## CuAgCo2 (space group P4mm, no. 99)
HISS results
net magnetization: 1.0 Bohr magnetons per atom

## Rh2UGe2 (space group I4/mmm, no. 139)
PBEsol results
net magnetization: 0.0 Bohr magnetons per atom

## CsUAgSe3 (space group Cmcm)
AM05 results
net magnetization: 0.3 Bohr magnetons per atom

## NaCl-type PuSb
PBEsol results
net magnetization: 2.5 Bohr magnetons per atom
observed: saturation moment per atom 0.34 μB (single crystal, 5 K, SQUID magnetization)

## SnZnMn6N2 (space group P4/mmm, no. 123)
LDA results
net magnetization: 0.6 Bohr magnetons per atom

## CdMnTi2C (space group I4/mmm, no. 139), in the Sc2MnCdC lattice
HSE06 results
net magnetization: 0.4 Bohr magnetons per atom

## ScMnS3 (space group Pnma)
r2SCAN results
net magnetization: 0.8 Bohr magnetons per atom

## Ni3Rh2 (space group Immm, no. 71)
r2SCAN results
remark: doubtful
net magnetization: 0.8 Bohr magnetons per atom

## CrBaSe3 (space group Pm-3m, no. 221), in the BaMoSe3 lattice
r²SCAN+SOC results
net magnetization: 0.6 Bohr magnetons per atom

## Co3Ge2S2 (space group R-3m, no. 166), +6.75% [0001]/[1-100] shear strain
HSE06 results
net magnetization: 0.1 Bohr magnetons per atom

## Cu4Cr (space group I4/m, no. 87), in the CrIr4 lattice
PBEsol results
net magnetization: 0.7 Bohr magnetons per atom

## GaCoSrO6 (space group P312, no. 149)
v2-sregTM results
net magnetization: 0.4 Bohr magnetons per atom

## Mn2NbTe6 (space group C2/m, no. 12)
HSE06 results
net magnetization: 0.7 Bohr magnetons per atom

## Nd2Rh2Al (space group Immm), at 5 GPa
PBEsol results
net magnetization: 1.3 Bohr magnetons per atom

## Ni2CoRu (space group Imm2, no. 44)
r2SCAN results
net magnetization: 1.0 Bohr magnetons per atom

## CoSr2AsO6 (space group I4/m, no. 87)
BLYP results
remark: not the ground state
net magnetization: 0.4 Bohr magnetons per atom